At the MACE-MPA-0 (machine-learned potential) level, LaY2O4 (space group Cmcm) (-0.75% biaxial strain in the (001) plane) shows an E_strain of 1.127 meV per atom and an average of the two in-plane principal stresses (tension taken as positive) of -1.580 GPa. At the r²SCAN level, tetragonal Pd18Ta2InCd3 (space group No. 107) shows an enthalpy of formation of -0.44 eV per atom. At the GAM level, rhombohedral Sc2SbS (space group No. 166) (remark: without LO-TO splitting) shows a top zone-centre optical mode of 277 1/cm. At the r²SCAN level, Pt5Ni2 (space group I4/mmm) (+1.5% uniaxial strain along [110]) shows a net magnetic moment μ of 0.46 μB/atom. At the PBEsol+SOC level, tetragonal PuSbTe (space group No. 129) shows a net magnetic moment μ of 1.52 μB/atom. According to r²SCAN+D3(BJ), monoclinic SnTa2TiS8 (space group No. 10) has a bulk elastic modulus of 40 GPa. According to GGA-PBEsol, trigonal TiZrC2 (space group No. 164) has a frequency of the lowest Γ-point optical mode (negative values denote imaginary frequencies) of 111.9 1/cm. At the optB88-vdW level, tetragonal Al5PtCo4 (space group No. 123) (biaxially strained by +1.6% in the (001) plane) shows an electronic DOS in a window of about ±0.2 eV centered on the Fermi energy of 0.498 states/eV per atom. According to HSE, tetragonal VTaSi2As2 (space group No. 99) (biaxially strained by +1.2% in the (110) plane) has a calculated VBM–CBM gap of 0.00 eV. According to GGA-PBEsol, trigonal ScYCs2Te4 (space group No. 164) has a calculated direct band gap of 1.417 eV. At the HSE level, monoclinic CaGe4O9 (space group No. 5) (+1% biaxial (010) strain at constant perpendicular cell length) shows a calculated direct band gap of 4.985 eV. At the r²SCAN+SOC level, hexagonal IrCaO3 (space group No. 182) shows an atomic volume of 13.6 Å³ per atom. Experimentally, IrCaO3 (Cmcm) has a volume of 11.31 Å³/atom (293 K, diffraction).